Simulation summary

In experiments on Si (Fd-3m), the band gap is 1.17 eV (diamond cubic, 0 K, photoluminescence). DFT-HSE06 predicts that diamond cubic Si in Fd-3m has a theoretical electronic band gap of 1.21 eV. DFT-PBEsol predicts that Hf3Nb5N8 in Fmm2 (+3% biaxial strain in the (001) plane, other dimensions held) has a theoretical electronic band gap of 0.00 eV. Measurements on ZnSe (phase not stated) find a band gap of 2.7 eV (300 K, direct; zincblende and wurtzite not distinguished). PBE+D4 gives ZnSe in P63/mmc, no. 194 a theoretical electronic band gap of 0.00 eV. vdW-DF2 predicts that SiWO5 in I4mm, no. 107 has a theoretical electronic band gap of 1.47 eV. DFT-r2SCAN predicts that MgCdZn2O4 in P3m1, no. 156 has a theoretical electronic band gap of 0.80 eV. DFT-PBE predicts that V2RuCoSi2 in R-3m, no. 166 ((0001) biaxial strain, ε = -1%) has a theoretical electronic band gap of 0.00 eV. Measurements on Ta2O5 (phase not stated) find a band gap of 4.0 eV (n-type). HSE06@PBE gives Ta2O5 in Pbam, no. 55 a theoretical electronic band gap of 4.83 eV. HSE06@PBE predicts that ordered W0.75Mo0.25Se2 in P-6m2, no. 187 ((0001) biaxial strain, ε = +0.5%) has a theoretical electronic band gap of 1.21 eV. DFT-PBEsol gives Nb2W3C2N3 in Pm, no. 6 ((010) biaxial strain, ε = +3%) a theoretical electronic band gap of 0.00 eV. DFT-r2SCAN predicts that Nb3Mo3Al2 in Pmm2, no. 25 (under uniaxial strain of +1.6% in the [100] direction) has a theoretical electronic band gap of 0.00 eV. HSE06@PBE gives cristobalite-type BPO4 in I-4 (-0.8% biaxial strain in the (001) plane) a theoretical electronic band gap of 9.45 eV. DFT-r2SCAN predicts that CdZnTe2 in R3m (-1.5% biaxial strain in the (0001) plane) has a theoretical electronic band gap of 1.45 eV. PBE0@PBE gives ordered In0.2Ga0.8P in Imm2, no. 44 (under uniaxial strain of +3% in the [100] direction) a theoretical electronic band gap of 2.42 eV. Measurements on Hf0.5Ti0.5O2 (orthorhombic, Pbcn) find an optical gap of 3.42 eV (film, annealed, indirect allowed transition, XPS Hf:Ti 0.38:0.62, optical absorption). PBE+U predicts that ordered Hf0.5Ti0.5O2 in I-4m2, no. 119 has a theoretical electronic band gap of 2.61 eV. DFT-r2SCAN predicts that AgBF4 in Cmcm, no. 63 (keeping the NaBF4 lattice) has a theoretical electronic band gap of 3.71 eV. rVV10 predicts that ordered Ge0.5Si0.5O2 in P21, no. 4 ((100) biaxial strain, ε = -1.2%) has a theoretical electronic band gap of 3.64 eV.